We ran r²SCAN on Zn₂BaGe₂ in #139 and found that its min. mode Gruneisen parameter at Γ (wavenumbers over 50 cm⁻¹) is 1.22, its Grüneisen parameter γ of the highest Γ-point mode is 1.95, its pressure coefficient dν/dP of the highest optical mode at Γ is 6.80 cm⁻¹ per GPa, its highest Γ-point phonon frequency without LO–TO splitting is 208 cm^-1, its pressure derivative of the highest Raman-active phonon frequency is 6.80 cm⁻¹ per GPa and its bulk modulus B under hydrostatic conditions is 60 GPa.
When Rh₅Sr₂B₄ in #69 is calculated with Meep, on r2SCAN, the extinction ratio of the wire-grid polarizer at 365 nm is 22.9 dB and the optical transmittance of the wire grid at a wavelength of 365 nm is 65 %.
When the (111) face of palladium disulfide in #15 is calculated with r²SCAN, the surface energy σ is 0.79 J/m².
When the (301) face of GeSb₁₂O₂₀ in #197 is calculated with r²SCAN, the surface energy σ is 0.40 J/m².
We ran r2SCAN+U on high-temperature Ti₃Na₂Cl₈ and found that its modulus of elasticity in shear is 10 GPa and its Young's modulus E is 26 GPa.
We ran GGA-PBEsol on the (111) surface of SrAg2Bi2 in P4/nmm and found that its vacuum work function is 3.97 eV.
When HfTi4N in C2/c is calculated with GGA-PBEsol, the bulk elastic modulus is 141 GPa.
When hcp lithium metal in #194 is calculated with G0W0@r2SCAN, the hot-electron lifetime at 2 eV (G0W0) is 2.82 fs, the inelastic mean free path of electrons at 2 eV from one-shot GW is 2.2 nm, the inelastic mean free path of electrons at 5 eV from one-shot GW is 0.9 nm, the G0W0 hole lifetime at 2 eV is 1.8 fs and the inelastic scattering length of holes at 2 eV in the G0W0 approximation is 1.3 nm.
We ran hybrid HSE06, at 300 K with vibrations on gadolinium scandate in #62 and found that its HSE06 volume at room temperature including vibrational effects is 12.63 Å^3/atom. Experimentally, GdScO3 (Pnma) has a volume of 12.47 Å³/atom (diffraction).
When diindium pentatelluride in #12 is calculated with HSE06 with spin-orbit coupling, the difference between the direct and fundamental band gaps (HSE06+SOC) is 0.28 eV and the HSE06 band gap reduction due to spin-orbit coupling is 0.02 eV.
When the (104) face of Ga₇PdBa₂ in #115 is calculated with r²SCAN, the surface energy σ is 0.79 J/m².
We ran HSE on RuSrO₄ in #88 and found that its computed minimum direct energy gap is 2.23 eV.
We ran r²SCAN on the (11-20) face of Sr₆BiAlB₆O₁₈ in #148 and found that its surface energy σ is 0.99 J/m².
When Hf4ZnN2 in Cmcm is calculated with r2SCAN+rVV10, the volume per atom is 14.7 Å^3/atom.
We ran r2SCAN+rVV10 on the (40-1) face of arsenic selenide in #12 and found that its surface energy σ is 0.28 J/m².
When ZnSc2O4 in Fd-3m (temperature: 300, grain: 20, mass of: Zn, mass: 28.1) is calculated with Boltzmann equation in r2SCAN, with Zn's mass set to 28.1, the κ_l,avg (T = 300 K, grain size 20 nm, BTE/r2SCAN, mass of one species altered) is 4.98 W/mK.
We ran G0W0@r2SCAN, with spin-orbit coupling where it matters, averaged at 300 K, over all directions on wurtzite-kesterite ZnAg₂SiS₄ and found that its mean G₀W₀ electron effective mass is 0.217 m_e.
When BeGeN₂ in #33 is calculated with phonons at Γ and the response to a field (r2SCAN), the static relative permittivity supplied to AMSET is 9.1 and the effective PO phonon energy ħω_PO is 106 meV.
We ran r2SCAN+rVV10, at 300 K with vibrations on AlZnPS in #160 and found that its V(300 K) from r2SCAN with phonon contributions is 20.03 Å^3/atom.
When SnCa₃F₂ in #62 (temperature: 600, bands: hse06, carriers: holes, doping: 19) is calculated with r2SCAN's bands fitted to HSE06's (with spin-orbit coupling), the SOC-included HSE06 gap of the input bands is 1.38 eV.
When Ti₃Pb₇O₂₀ in #65 is calculated with r²SCAN, the density is 8.20 g/cm³, the energy above the convex hull of competing phases is 43 meV per atom and the crystal binding energy relative to isolated atoms is 4.62 eV atom⁻¹.
We ran r²SCAN on InCd₂NaTe₄ in #121 and found that its r2SCAN electronic dielectric constant is 6.64.
When Nb₃CaO₆ in #71 is calculated with r2SCAN+rVV10, the volume per atom is 12.1 Å^3/atom.
When the (110) face of Ca₅Si₂N₆ in #15 is calculated with r²SCAN, the surface energy σ is 1.18 J/m².